ScInS$_2$ (P6$_3$/mmc); HSE06; min. optical phonon freq. at Γ (imag. as negative) 31.32 cm^-1
BaNi$_3$Ag$_2$ (P6/mmm); HSE06 (remark: doubtful: a missing or small moment may come from starting with too little spin, or none); K$_0$ 84 GPa
BaMgRh2N2 (P4/mmm), on the lattice of CaMgRh2N2; r2SCAN (remark: without LO-TO splitting); maximum zone-center phonon frequency (no LO-TO splitting) 801 cm^-1
BiSeCl (P3m1); PBEsol+D3 (remark: doubtful: it relaxed to a cell whose proportions differ from the given one's by over 8%); calculated direct gap E$_g$,dir 1.103 eV
KTl$_2$TaO$_4$ (Cm); PBEsol; volume per atom 21.0 Å^3/atom
Ba$_2$Sc$_2$O$_5$ (P4/mmm); PBEsol; polycrystalline shear modulus in the Voigt-Reuss-Hill approximation 47.33 GPa; aggregate Young's modulus Y (VRH) 125.1 GPa; C$_{11}$ 175.8 GPa; C$_{12}$ 142.9 GPa; C$_{13}$ 68.22 GPa
BaMg$_2$AgZn (I4mm); LDA; heat of formation -0.18 eV atom⁻¹
CsLiGeF$_6$ (P312); PBEsol; electron effective mass m* 0.67 m0
NaGaO$_2$ (R$\bar{3}$m), biaxially strained by +1% in the (0001) plane; PET-OMat-S (machine-learned potential); volume per atom 10.9 Å^3/atom [experiment: unstrained NaGaO2 (Pna21): volume 13.12 Å³/atom (diffraction)]
CuGa3As2Se2 (P-4m2), at 3 GPa; PBEsol; min. optical phonon freq. at Γ (imag. as negative) 50.78 cm^-1
AlLa$_2$Y (P4mm); PBEsol (remark: without LO-TO splitting); maximum zone-center phonon frequency (no LO-TO splitting) 215 cm^-1
InGaBP$_3$ (P3m1), -3% uniaxial deformation along [0001]; PBEsol; a-axis length 3.757 Å; c-axis lattice parameter 9.088 Å; crystallographic density D$_x$ 4.310 g/cm^3; nearest-neighbor distance averaged over all atoms 2.183 Å; shortest B nearest-neighbour distance 1.916 Å; longest B bond length in the first coordination shell 1.916 Å
ordered GeS$_{0.2}$Te$_{0.8}$ (R$\bar{3}$m); r2SCAN; crystallographic density D$_x$ 5.982 g/cm^3; nearest-neighbor distance averaged over all atoms 2.912 Å; a-axis length 4.150 Å; c-axis lattice parameter 50.55 Å; mean distance between the germanium site and the 6 closest atoms 2.932 Å
PdSe$_2$ (Pnnm); HSE06; density of electronic states g(E) within roughly 0.2 eV on either side of the Fermi level 0.474 states/eV per atom
YCuAu$_2$ (I4/mmm); r2SCAN; crystallographic density D$_x$ 11.94 g/cm^3; nearest-neighbor distance averaged over all atoms 2.911 Å; a-axis length 4.755 Å; c-axis lattice parameter 6.721 Å; mean distance between the copper site and the 12 closest atoms 3.061 Å
LaGa6Si (P4/mmm); optB88-vdW (remark: doubtful); density of electronic states g(E) within roughly 0.2 eV on either side of the Fermi level 0.382 states/eV per atom
Rh$_3$Ag$_2$Sb (P$\bar{3}$m1), biaxially strained by +1.2% in the (0001) plane; PBEsol (remark: without LO-TO splitting); maximum zone-center phonon frequency (no LO-TO splitting) 221 cm^-1
RbNaMg$_2$As$_2$ (P4mm); PBEsol (remark: without LO-TO splitting); maximum zone-center phonon frequency (no LO-TO splitting) 299 cm^-1
HfReS$_2$Te$_2$ (P3m1); rVV10; C$_{33}$ 48.15 GPa; C$_{44}$ 8.84 GPa; Hill-averaged Poisson ratio 0.356
Mg$_2$V$_2$O$_7$ (P$\bar{1}$), -0.8% uniaxial deformation along [100]; r2SCAN; total (electronic + ionic) dielectric constant 11.8 [experiment: unstrained Mg2V2O7 (P-1): static permittivity 10.5 (polycrystal, microwave dielectric measurement)]
Ag$_4$Al (I4/m); EAM (force field) (remark: doubtful: it relaxed to a cell whose proportions differ from the given one's by over 8%); C$_{11}$ 136.7 GPa; C$_{12}$ 59.08 GPa; C$_{13}$ 80.86 GPa; C$_{33}$ 118.0 GPa; C$_{44}$ 36.44 GPa; highest Gamma-point phonon wavenumber of the calculated cell 223.2 cm^-1
Hf$_2$Zr$_3$In (P4/mmm); r2SCAN; volume per atom 22.8 Å^3/atom
CaS$_2$ (Cmcm); TM; calculated band-gap energy 0.65 eV
MgSc$_2$Al (Fm$\bar{3}$m), in the MgY$_2$Al lattice; OFR2; density of electronic states g(E) within roughly 0.2 eV on either side of the Fermi level 0.788 states/eV per atom; average Fermi velocity 3.149 10⁵ m/s